Q: What does r2SCAN+D4 give for Zr3Te4F4 (space group P3m1)?
A: The volume is 24.3 Å^3/atom.

Q: What does r2SCAN+rVV10 give for CsFeO2 (space group P212121)?
A: The net magnetic moment μ is 0.00 μB/atom.

Task: estimate the r2SCAN meta-GGA result for BaSc2OF6 (space group Amm2).
Answer: volume 14.0 Å^3/atom

Q: What does r2SCAN meta-GGA give for spinel Ni2CoO4 (space group Fd-3m)?
A: The net magnetic moment μ is 0.14 μB/atom.

Q: What does a Pourbaix diagram (r2SCAN, with tabulated energies of ions and oxides) give for Ba2RuO3(BO3) (space group P4bm) (pH: 13)?
A: The Pourbaix decomposition energy at pH 13 and 1.5 V is 0.17 eV per atom, the fraction of non-O, non-H atoms dissolved or released as gas at pH 13 and 1.5 V is 100 % and the volume of O-bearing solid corrosion products normalized to the volume of material consumed (pH 13, 1.5 V) is 0.0.

Task: estimate the r2SCAN+rVV10 result for TiSbTe2 (space group P-3m1).
Answer: volume 28.9 Å^3/atom

Q: What does HSE06, on r2SCAN+rVV10's cells give for LiAg3I4 (space group P-43m)?
A: The HSE06 bandgap pressure coefficient dE_g/dP is 25.9 meV per GPa.

Q: What does DFT (PBEsol) give for Sr3WN3 (space group P63/m)?
A: The density is 5.73 g cm⁻³ and the total DOS at the Fermi energy is 0.19 per eV per atom.

Task: estimate the HSE06+D3 result for Mg3NiO4 (space group Pm-3m).
Answer: E_f -2.60 eV per atom

Task: estimate the r2SCAN meta-GGA result for Rb2ThF6 (space group P-62m).
Answer: r2SCAN high-frequency relative permittivity 2.29

Q: What does r2SCAN+rVV10 give for ilmenite-type LiAsO3?
A: The B0 is 112 GPa.

Q: What does r2SCAN+U give for Ag3CoF6 (space group C2/m)?
A: The calculated band-gap energy is 0.96 eV.

Q: What does r2SCAN linear response, mean field give for GaMoO3 (space group R-3) (transition: Néel)?
A: The mean-field T_N from linear-response exchange constants is 1949 K.

Q: What does r2SCAN+rVV10 give for LuAl3Se6 (space group P622)?
A: The density is 3.51 g cm⁻³, the energy relative to competing phases is 52 meV per atom and the energy of cohesion is 4.42 eV per atom.

Q: What does DFT (PBE) give for EuNbN2 (space group R-3m)?
A: The density is 8.82 g cm⁻³, the energy relative to competing phases is -18 meV per atom, the energy of cohesion is 6.04 eV per atom and the total DOS at the Fermi energy is 0.59 per eV per atom.

Task: estimate the r2SCAN+U result for Ba4Fe5O11 (space group P1).
Answer: maximum local moment m_max 3.68 μB, magnetization 0.00 T and lowest energy among non-FM spin configurations, referenced to FM -174 meV per magnetic atom